First-principles data

vdW-DF predicts that monoclinic Br2ICl [C2/m] has a mh* (harmonic average over directions) of 1.702 mₑ, a shear modulus (VRH average) of 3.48 GPa, a polycrystalline Young's modulus (Hill) of 9.10 GPa, a highest zone-center phonon frequency of the computed cell of 225.8 cm-1, a mixing energy relative to BrCl and BrI in the Cmcm structure of -13.54 meV/atom and a Voigt-Reuss-Hill Poisson ratio ν_VRH of 0.308. DFT-PBEsol gives tetragonal V4CrMn [P4/mmm] a mean density of states in a window of roughly ±0.4 eV centred on EF of 0.880 states/eV per atom. DFT-PBEsol predicts that the (110) cubic MnRhCoSi surface [F-43m] (4.1 Å slab) has a specific surface energy of 2.10 J/m2. PBEsol0 gives tetragonal magnesium boron nitride [P4/mmm] a calculated widest DOS gap near the Fermi level EF of 1.863 eV and a calculated E_gap (HOMO-LUMO) of 1.863 eV. DFT-HSE06 gives the (010) orthorhombic AgAl3 surface [Pmmn] (8.0 Å slab) (remark: doubtful: it includes the strain energy of another functional's geometry) a specific surface energy of 1.06 J/m2. DFT-r2SCAN gives SrRh3Zn2 [P6/mmm] an elastic stiffness coefficient c33 of 234.5 GPa, an elastic stiffness coefficient c44 of 60.33 GPa, a Voigt-Reuss-Hill Poisson ratio ν_VRH of 0.317, a polycrystalline longitudinal sound velocity of 4.857 km s⁻¹, an aggregate shear-wave velocity VS of 2.514 km s⁻¹ and a θD^el of 323.4 K. optB88-vdW gives cubic Pd4MgAl3 [Im-3m] (remark: doubtful: it includes the strain energy of another functional's geometry) an enthalpy of formation of -0.85 eV per atom. DFT-r2SCAN predicts that Y2Pd6Si [R-3m] has a calculated bandgap energy of 0.00 eV. DFT-HSE06 predicts that the (10-10) hexagonal MgPtSn surface [P-62m] (4.3 Å slab) (remark: doubtful) has a mean density of states in a window of roughly ±0.2 eV centred on EF of 0.281 states/eV per atom. DFT-r2SCAN gives a V_{Hf} (q = 0) center (site 1 of 3) in monoclinic Hf3Ti2NbO10 [Cm] (48-site supercell) a mean outward relaxation of the nearest neighbours around the defect of 0.241 Å and a greatest distance moved by any host atom of 0.409 Å. DFT-HSE06 gives the (100) tetragonal LaRhNiSi2 surface [P4/nmm] (6.1 Å slab) (remark: doubtful: it includes the strain energy of another functional's geometry) a specific surface energy of 1.74 J/m2. SCAN gives the (11-20) rhombohedral ordered MgSe0.5Te0.5 surface [R-3m] (10.0 Å slab) (remark: doubtful: it includes the strain energy of another functional's geometry) a specific surface energy of 0.66 J/m2. DFT-HSE06 predicts that a S_{i} (q = 0) center in monoclinic ordered La3AsSe0.5S1.5 [C2/m] (36-site supercell) has a mean density of states in a window of roughly ±0.4 eV centred on EF of 0.311 states/eV per atom. PET-MAD-S 1.6 (machine-learned potential) predicts that trigonal RbLiHgF6 [P312] has a volume of 17.4 A^3/atom. DFT-r2SCAN predicts that the (010) surface of MnFe3Co2 [Cmmm] (6.0 Å film) has a net magnetization of 2.56 μB/atom. When Mg2Ge (Fm-3m) is measured, the shear modulus is 46.8 GPa (Voigt average from measured stiffnesses), the C11 is 117.9 GPa (sound velocities), the C12 is 23 GPa (single crystal, 298 K, adiabatic) and the C44 is 46.5 GPa (sound velocities). DFT-PBEsol gives antifluorite magnesium germanide [Fm-3m] a shear modulus (VRH average) of 42.79 GPa, a polycrystalline Young's modulus (Hill) of 101.3 GPa, an elastic stiffness coefficient c11 of 113.0 GPa, an elastic stiffness coefficient c12 of 23.71 GPa, an elastic stiffness coefficient c44 of 41.61 GPa and a Voigt-Reuss-Hill Poisson ratio ν_VRH of 0.184. DFT-HSE06 predicts that a N_{i} (q = 0) center in tetragonal BaAgGa6 [P4/mmm] (32-atom supercell, referenced to the pure elements) (remark: doubtful: it includes the strain energy of another functional's geometry) has an energy of formation of 0.61 eV. DFT-HSE06 gives the (001) monoclinic Ti2TaW2Mo4 surface [C2/m] (6.7 Å slab) a calculated bandgap energy of 0.00 eV. DFT-HSE06 gives Ca substituting for Mg (12-fold site) in SrMg6Zn4 [P-6m2] (1 in 18) a mean density of states in a window of roughly ±0.4 eV centred on EF of 0.349 states/eV per atom. DFT-r2SCAN predicts that an Al_{In} center in rhombohedral Y4Zn3In [R-3m] (1 out of 4) has an a-axis length of 5.100 Å, a lattice parameter c of 25.02 Å, an average bond length at the dopant site (14 nearest neighbors) of 3.325 Å and an atomic volume change ΔΩ/Ω0 of -0.859 %. PET-MAD-S 1.6 (machine-learned potential) gives rhombohedral ordered CdS0.2Se0.6Te0.2 [R3m] a volume of 29.3 A^3/atom. r2SCAN+rVV10 gives an Al_{Ge} center (site 2 of 2) in rhombohedral Ge2Si5C5Sn2 [R3m] (1 out of 6) a mean density of states in a window of roughly ±0.4 eV centred on EF of 0.137 states/eV per atom. DFT-HSE06 gives Mg6Zn2SeS5Te2 [Fmm2] an enthalpy of formation of -1.23 eV per atom. PBEsol+DMFT predicts that a V_{O} (q = 0) center (site 2 of 3) in β-nickel pyrophosphate (33-site supercell) (remark: not the ground state) has a max. long-lived d moment (PM state) of 1.907 μB and a max. d-shell μ_inst of 1.932 μB.